Al4 Ca1 Pb2 Pt2 Sr1 (space group Amm2)
functional: r2SCAN meta-GGA
volume: 22 Å^3/atom

ZnGeN2 (space group I-42d), +0.5% biaxial strain in the (001) plane
functional: DFT-LDA
volume: 11 Å^3/atom
measured: unstrained ZnGeN2 (Pna21): volume 11.40 Å³/atom (diffraction)